Calculations on Ti3CrSe8 [P-3m1] with r2SCAN+rVV10 yield a magnetic moment per atom of 0.23 Bohr magnetons per atom. Calculations on Fe4CoNi15 [P4/mmm] (-1% uniaxial strain along [110]) with r2SCAN yield a magnetic moment per atom of 1.28 Bohr magnetons per atom. Calculations on cubic Fe3LaO4 [Pm-3n, No. 223] with HSE06 yield a magnetic moment per atom of 1.39 Bohr magnetons per atom. With HSE06, we obtain for rhombohedral NiPtF2 [R-3m, No. 166] a magnetic moment per atom of 0.58 Bohr magnetons per atom. Calculations on trigonal Fe2SrBa3Se9 [P3m1, No. 156] with LDA (remark: not the ground state) yield a magnetic moment per atom of 0.00 Bohr magnetons per atom. With PBEsol, we obtain for ZrFe6Ge4Si2 [P6/mmm] (remark: doubtful) a magnetic moment per atom of 0.00 Bohr magnetons per atom. With r2SCAN, we obtain for tetragonal NiFe2B [I-4, No. 82] ([100] axis strained uniaxially by +3%) a magnetic moment per atom of 1.39 Bohr magnetons per atom. Calculations on Cr2AuSe4 [Fd-3m] (spins up-up-down-down) with HSE06 yield a magnetic moment per atom of 0.00 Bohr magnetons per atom. Calculations on orthorhombic Mn2C [Pnnm, No. 58] with MS-PBEl yield a magnetic moment per atom of 1.65 Bohr magnetons per atom. Calculations on cubic SnCo4Fe8Ge3 [P-43m, No. 215] with AM05 yield a magnetic moment per atom of 1.29 Bohr magnetons per atom. Calculations on trigonal AuAgCe2Si2 [P3m1, No. 156] ([1-100] axis strained uniaxially by -3%) with PBEsol yield a magnetic moment per atom of 0.31 Bohr magnetons per atom. With PBEsol, we obtain for InMn2Rh3 [P4/mmm] a magnetic moment per atom of 1.37 Bohr magnetons per atom. With rVV10, we obtain for trigonal VTi3S6Se2 [P3m1, No. 156] a magnetic moment per atom of 0.07 Bohr magnetons per atom. With r2SCAN, we obtain for isoferroplatinum (Pt3Fe) (external pressure of 5 GPa) (remark: not the ground state) a magnetic moment per atom of 1.16 Bohr magnetons per atom. In experiments on Fe0.25Pt0.75 (alloy, Fm-3m) at ambient pressure, the saturation moment per atom is 0.94 μB (4.2 K, magnetization). With PBEsol+SOC, we obtain for tetragonal Au2NiPd3 [P4/mmm, No. 123] (AFM, alternating (001) planes) a magnetic moment per atom of 0.00 Bohr magnetons per atom. Calculations on Mn5Rh [Cmmm] with r2SCAN yield a magnetic moment per atom of 0.00 Bohr magnetons per atom. Calculations on orthorhombic Bi3CoMn [Cmmm, No. 65] (+3.6% shear deformation between [001] and [010]) with SOGGA11 yield a magnetic moment per atom of 0.77 Bohr magnetons per atom. Calculations on rhombohedral FePbC2O6 [R-3m, No. 166] with optB88-vdW yield a magnetic moment per atom of 0.40 Bohr magnetons per atom. Calculations on monoclinic Fe6Mn [C2/m, No. 12] (+3% [010] uniaxial strain, lateral dimensions fixed) with N12 (remark: not the ground state; doubtful) yield a magnetic moment per atom of 0.76 Bohr magnetons per atom. Calculations on orthorhombic Au5Cr3 [Cmmm, No. 65] (biaxially strained by -1.5% in the (001) plane) with r2SCAN (remark: not the ground state) yield a magnetic moment per atom of 1.59 Bohr magnetons per atom. Calculations on AuCu3-type uranium trialuminide ([001] axis strained uniaxially by +2.25%) with LDA (remark: not the ground state) yield a magnetic moment per atom of 0.50 Bohr magnetons per atom. Calculations on tetragonal Zr4CoN5 [I4/m, No. 87] (ferromagnetically ordered) with r2SCAN+rVV10 yield a magnetic moment per atom of 0.24 Bohr magnetons per atom. With r2SCAN+rVV10, we obtain for monoclinic V2OH2F2 [C2/c, No. 15] (+1.2% shear deformation between [010] and [001]) a magnetic moment per atom of 0.57 Bohr magnetons per atom. With vdW-DF-C09, we obtain for orthorhombic NiFe7 [Cmmm, No. 65] (+3.6% equibiaxial strain in (001), other strain components zero) a magnetic moment per atom of 2.11 Bohr magnetons per atom.